Simulation summary

Task: estimate the vdW-DF result for hcp Ir (space group P63/mmc).
Answer: bulk modulus 299 GPa
In experiments on Ir (phase not stated), the bulk modulus is 355 GPa (measurement temperature between 1 and 300 K).

Task: estimate the DFT-PBE result for intermetallic MgLaTl (space group No. 189) (under uniaxial strain of +0.8% in the [11-20] direction) (remark: doubtful).
Answer: density of states within about 0.2 eV of the Fermi level 0.276 states/eV per atom

Q: What does GW (G₀W₀@PBE) give for cuprite (Cu2O)?
A: The calculated band gap is 1.01 eV.
In the lab, it shows a band gap of 2.2 eV (direct).

Task: estimate the PBE+D3 result for SnO2 (tin oxide) (space group No. 180).
Answer: volume 22.9 Å³/atom
Experiment gives SnO2 (P42/mnm) a volume of 11.91 Å³/atom (diffraction).